First-principles data

Q: What does r²SCAN give for Sr2CdWO6 (strontium cadmium tungsten oxide) in Imm2, #44?
A: The mean atomic volume is 13.9 Å³/atom.

Q: What does SevenNet-0 (machine-learned potential) give for HfRhGe (hafnium rhodium germanide) in P-62m, #189 (+1% (0001) biaxial strain)?
A: The mean atomic volume is 16.7 Å³/atom.

In experiments on YAu2In (Fm-3m), the volume is 20.58 Å³/atom (diffraction).
Task: estimate the PBE result for Heusler YAu2In in Fm-3m.
Answer: mean atomic volume 21.5 Å³/atom

Q: What does PET-MAD-S 1.6 (machine-learned potential) give for Mg2HgZn3Te6 (magnesium mercury zinc telluride) in P3m1, #156?
A: The mean atomic volume is 31.3 Å³/atom.

Q: What does PET-OMat-S (machine-learned potential) give for intermetallic CdMg2Sn in F-43m, #216?
A: The mean atomic volume is 23.8 Å³/atom.

Q: What does r²SCAN give for Hf3ZrO8 (hafnium zirconium oxide) in P-4m2, #115?
A: The mean atomic volume is 11.0 Å³/atom.

Q: What does revPBE give for Zr3TaTi4Si8 (zirconium tantalum titanium silicide) in Pmm2, #25?
A: The mean atomic volume is 16.4 Å³/atom.

Q: What does PBE give for intermetallic NiCuAl2 in P4/mmm, #123?
A: The mean atomic volume is 12.7 Å³/atom.

Q: What does PBE+U give for Gd2Pt2Ge (gadolinium platinum germanide) in Fdd2, #43?
A: The mean atomic volume is 21.4 Å³/atom.

Q: What does PBEsol give for AlSbO2Se2 in Cmmm, #65?
A: The mean atomic volume is 16.9 Å³/atom.

As measured, LaCu2 (P6/mmm) at ambient pressure has a volume of 20.81 Å³/atom (diffraction).
Q: What does PBEsol give for intermetallic LaCu2 in P6/mmm, #191 (under 1.5 GPa pressure)?
A: The mean atomic volume is 19.3 Å³/atom.

In experiments on PdGe (Pnma), the volume is 15.75 Å³/atom (diffraction).
Q: What does PBE give for orthorhombic palladium monogermanide?
A: The mean atomic volume is 16.6 Å³/atom.

Task: estimate the PBEsol result for Mg6S4TeSe in R3, #146.
Answer: mean atomic volume 24.6 Å³/atom

Task: estimate the PET-OMAD-S+D3(BJ) (machine-learned potential) result for Cs2Te (cesium telluride) in Fdd2, #43.
Answer: mean atomic volume 49.0 Å³/atom

Q: What does PBE give for Ba2ZrTiO6 (barium zirconium titanium oxide) in Pmm2, #25 (+0.5% (010) biaxial strain)?
A: The mean atomic volume is 14.4 Å³/atom.

As measured, Te (P3121) has a volume of 33.99 Å³/atom (diffraction).
Q: What does PET-MAD-S 1.6 (machine-learned potential) give for trigonal tellurium in P3_121, #152?
A: The mean atomic volume is 36.5 Å³/atom.